compound & space group & system & expt. & method & remark & result \\
\hline
fergusonite yttrium orthoniobate & C2/c, no. 15 & - & band gap = 4.1 eV (powder, absorption edge and luminescence excitation) & AM05 & - & calculated widest gap near the Fermi level 3.558 eV; calculated gap between filled and empty levels 3.558 eV \\
PdSe$_6$Br$_2$ & P$\bar{1}$, no. 2 & neutral $\mathrm{V_{Se}}$ defect (site 2 of 3), supercell size: 27 atoms & - & mBEEF & - & calculated widest gap near the Fermi level 0.962 eV; calculated gap between filled and empty levels 0.962 eV \\
LaKSiS$_4$ & P2$_1$, no. 4 & $\mathrm{Pb_{K}}$ defect, 1 of 4 replaced & - & DFT-HSE06 & - & calculated widest gap near the Fermi level 2.282 eV; calculated gap between filled and empty levels 0.956 eV; net spin moment of the cell 1 μB; largest spin moment on one atom 0.250 μB \\
TiSi$_2$C$_3$ & Cm, no. 8 & - & - & evGW0@r2SCAN & - & calculated widest gap near the Fermi level 2.510 eV; calculated gap between filled and empty levels 2.510 eV \\
AlGa$_7$Sb$_8$ & Amm2, no. 38 & $\mathrm{Zn_{Ga}}$ defect (site 3 of 4), 1 of 14 replaced & - & DFT-HSE06 & - & calculated widest gap near the Fermi level 0.718 eV; calculated gap between filled and empty levels 0.000 eV \\
SrCaHgP2 & Cmc21 & neutral Hg-on-Ca antisite, 30-atom cell & - & DFT-HSE06 & - & calculated widest gap near the Fermi level 1.104 eV; calculated gap between filled and empty levels 1.104 eV \\
Zr$_2$S$_3$Se & C2/m, no. 12 & $\mathrm{P_{Se}}$ defect, 1 of 6 replaced & - & HSE06+D3(BJ) & - & calculated widest gap near the Fermi level 1.171 eV; calculated gap between filled and empty levels 0.000 eV \\
BiCu$_2$YO$_2$Se$_2$ & P4mm, no. 99 & $\mathrm{La_{Y}}$ defect, 1 of 4 replaced & - & DD-PBE0 & - & calculated widest gap near the Fermi level 1.042 eV; calculated gap between filled and empty levels 1.042 eV \\
platinum disulphide (PtS$_2$) & - & $\mathrm{Fe_{Pt}}$ defect in a sheet, 25% Fe-doped & - & DFT-HSE06 & doubtful: the cells may be in different spin or electronic states, so their differences needn't come from the stated change & calculated widest gap near the Fermi level 0.295 eV; calculated gap between filled and empty levels 0.000 eV \\
CdC$_4$N$_2$H$_4$Cl$_2$ & C2/m, no. 12 & $\mathrm{Br_{Cl}}$ defect, 1 of 4 replaced & - & GW (G₀W₀@r2SCAN) & - & calculated widest gap near the Fermi level 5.168 eV; calculated gap between filled and empty levels 5.168 eV \\
zeta-diniobium pentoxide & - & $\mathrm{Ni_{Nb}}$ defect, 1 of 8 replaced & undoped Nb2O5 (phase not stated): band gap = 3.4 eV (approximate) & DFT-HSE06 & - & calculated widest gap near the Fermi level 2.148 eV; calculated gap between filled and empty levels 2.148 eV; net spin moment of the cell 1 μB; largest spin moment on one atom 0.859 μB \\
HfCaLi$_2$F$_8$ & I$\bar{4}$, no. 82 & $\mathrm{Cl_{F}}$ defect (next to 1 Hf and 1 Li), 1 of 32 replaced & - & PBE0 & - & calculated widest gap near the Fermi level 8.180 eV; calculated gap between filled and empty levels 8.180 eV \\
In$_4$Sc$_4$K$_8$PO$_{15}$ & Cm, no. 8 & - & - & DFT-PBEsol & - & calculated widest gap near the Fermi level 1.740 eV; calculated gap between filled and empty levels 0.218 eV \\
Ga$_8$TeSe$_5$S$_2$ & P3m1, no. 156 & neutral $\mathrm{V_{S}}$ defect (site 2 of 2), supercell size: 48 atoms & - & r2SCAN+D3(BJ) & - & calculated widest gap near the Fermi level 0.299 eV; calculated gap between filled and empty levels 0.299 eV \\
AlInSc$_2$N$_4$ & Pmm2, no. 25 & $\mathrm{Sn_{Sc}}$ defect (site 2 of 4), 12.5% Sn-doped & - & DFT-HSE06 & - & calculated widest gap near the Fermi level 2.574 eV; calculated gap between filled and empty levels 0.000 eV \\
Ge4Se3Te & Pm & neutral Se-on-Te antisite, 32-atom cell & - & DFT-HSE06 & - & calculated widest gap near the Fermi level 1.249 eV; calculated gap between filled and empty levels 1.249 eV \\
AlGa$_2$As$_3$ & R3, no. 146 & $\mathrm{Sn_{Al}}$ defect (site 1 of 2), 1 of 8 replaced & - & N12 & - & calculated widest gap near the Fermi level 0.566 eV; calculated gap between filled and empty levels 0.000 eV \\
alpha-dimagnesium tricarbide & - & $\mathrm{Sr_{Mg}}$ defect, 1 of 16 replaced & - & vdW-DF-cx & - & calculated widest gap near the Fermi level 1.493 eV; calculated gap between filled and empty levels 1.493 eV \\
zinc-blende aluminium arsenide & - & $\mathrm{P_{Al}}$ defect, 1 of 27 replaced & undoped AlAs (F-43m): band gap = 2.17 eV (indirect, approximate) & DFT-r2SCAN & - & calculated widest gap near the Fermi level 0.463 eV; calculated gap between filled and empty levels 0.286 eV \\
sillimanite (Al$_2$SiO$_5$) & - & $\mathrm{Li_{Al}}$ defect (4-fold site), 1 of 8 replaced & undoped Al2SiO5 (Pnma): band gap = 9.1 eV (single crystal, XPS valence edge plus core-level electron energy loss onset) & DFT-PBEsol & - & calculated widest gap near the Fermi level 4.791 eV; calculated gap between filled and empty levels 0.000 eV \\
dizinc titanate (Zn$_2$TiO$_4$) & P4$_3$22, no. 95 & - & Zn2TiO4 (cubic inverse spinel, Fd-3m): optical gap = 3.44 eV (direct Tauc plot, phase assigned within multiphase powder, diffuse reflectance Tauc plot) & AK13 & - & calculated widest gap near the Fermi level 2.719 eV; calculated gap between filled and empty levels 2.719 eV \\
Ge6S3Se2Te & Cm & - & - & CAM-B3LYP & - & calculated widest gap near the Fermi level 2.950 eV; calculated gap between filled and empty levels 2.950 eV \\
chalcopyrite magnesium silicon diphosphide & - & - & band gap = 2.03 eV (chalcopyrite) & DFT-HSE06 & - & calculated widest gap near the Fermi level 2.004 eV; calculated gap between filled and empty levels 2.004 eV \\
magnesium aluminium oxide spinel & Fd$\bar{3}$m, no. 227 & $\mathrm{Cu_{Al}}$ defect, 1 of 16 replaced & - & DFT-HSE06 & - & calculated widest gap near the Fermi level 3.641 eV; calculated gap between filled and empty levels 3.172 eV; net spin moment of the cell 2 μB; largest spin moment on one atom 1.002 μB \\